Calculated properties

Crystal & Symmetry & Case & experimental value & Functional & Remark & Result \\
\hline
Pd3Sb & Pm-3m & - & - & PBEsol+DMFT & - & calculated E_gap 0.00 eV \\
Ca2Si3O8 & C2/m & -1% biaxial strain in the (001) plane & - & HSE06+BSE & - & reflectance R at λ = 589 nm 8.609 %; refractive index at 589 nm 1.831 \\
CaPd2GeSi & P4/nmm & - & - & MS1 & - & average DOS within approximately ±0.2 eV of the Fermi level 0.439 states/eV per atom \\
Ru2CoPt4Ti & P4/mmm, No. 123 & - & - & HISS & not the ground state & calculated E_gap 0.00 eV \\
calcium wolframate & I4_1/a, No. 88 & -1.5% strain applied along the [001] axis & unstrained CaWO4 (I41/a): volume 13.02 Å³/atom (298 K, diffraction) & r²SCAN & - & volume per atom 13.0 Å³ per atom \\
TaRuW2Mo2 & I4/mmm, No. 139 & lattice parameters set to TaTiW2Mo2 values & - & PBEsol & - & average DOS within approximately ±0.4 eV of the Fermi level 0.983 states/eV per atom \\
ZrLiGe & I4/mmm, No. 139 & - & - & SCAN & doubtful: it includes the strain energy of another functional's geometry & formation energy from the elements -0.66 eV atom⁻¹ \\
BiY2FeO6 & R3, No. 146 & - & - & HSE06 & not the ground state & B_0 141 GPa \\
CdO & Fm-3m & +2% biaxial strain in the (001) plane & - & LDA & - & average DOS within approximately ±0.2 eV of the Fermi level 0.178 states/eV per atom; mean Fermi velocity ⟨v_F⟩ 2.409 10⁵ m/s; energy difference ΔE with respect to the unstrained lattice 6.776 meV/atom; average in-plane stress (σ_xx + σ_yy)/2 (tensile > 0) 4.062 GPa \\
ScTiPd6 & P4/mmm, No. 123 & - & - & r²SCAN & - & lattice constant a 3.938 angstrom; c lattice constant 7.878 angstrom; ρ_calc 9.941 g/cm^3; avg. NN distance r_NN 2.750 angstrom; shortest Ti–X distance (X in the first shell) 2.739 angstrom; distance from titanium to the furthest atom in its first coordination sphere 2.785 angstrom \\
MgNi5Sn & P4/mmm & - & - & rVV10 & - & volume per atom 14.0 Å³ per atom \\
Pb5HgS6 & C2/m, No. 12 & (001) in-plane biaxial strain of +1.6% & - & PET-MAD-S 1.6 (machine-learned potential) & - & energy difference ΔE with respect to the unstrained lattice 3.047 meV/atom; average in-plane stress (σ_xx + σ_yy)/2 (tensile > 0) 1.153 GPa \\